| Formula | Symmetry | Case | Method | Calculated E_g^dir [eV] | measured |
|---|---|---|---|---|---|
| YGaN2 | P-4m2 | external pressure of 7.5 GPa | HSE06 | 3.027 | - |
| InP | - | (001) biaxial strain, ε = -0.75% | GW (G₀W₀@LDA) | 1.250 | unstrained InP (F-43m): band gap = 1.34 eV (298 K) |
| Al2PAs | P3m1 | - | GW (G₀W₀@PBE) | 2.782 | - |
| ordered Ga0.5Al0.5N | P4/mmm | -1.5% uniaxial strain parallel to [110] | r2SCAN+rVV10 | 2.906 | - |
| Ga2InN3 | P3m1 | - | PBEsol | 0.438 | - |
| hexagonal La2O2S | - | - | GW (G₀W₀@PBE) | 4.981 | - |
| wurtzite Si0.5Ge0.5 | - | (0001) plane strained biaxially by -2.4%, remaining dimensions unchanged | HSE06@PBE | 1.491 | - |
| Sc2AlN3 | Immm | - | HSE06 | 2.890 | - |
| Si2N2O | Cmc21 | - | HSE06@PBE | 6.504 | - |
| ordered In0.25Al0.75P | P-4m2 | - | PBEsol | 1.464 | - |
| Ca2NH | R-3m | - | HSE06@PBE | 3.210 | - |
| ordered Sn0.25Si0.75 | Fmm2 | - | LAK | 0.780 | - |
| Cs2PtC2 | P-3m1 | - | GW (G₀W₀@LDA) | 1.775 | - |
| RbN3 | P4/mmm | at 12 GPa | PBE0 | 5.733 | - |
| BaTiF6 | R-3m | - | GW (G₀W₀@PBE) | 8.267 | - |
| rock-salt SrTe | - | (001) biaxial strain, ε = +1.6% | GW (G₀W₀@PBE) | 3.640 | unstrained SrTe (Fm-3m): smallest direct gap = 3.6 eV (optical spectroscopy) |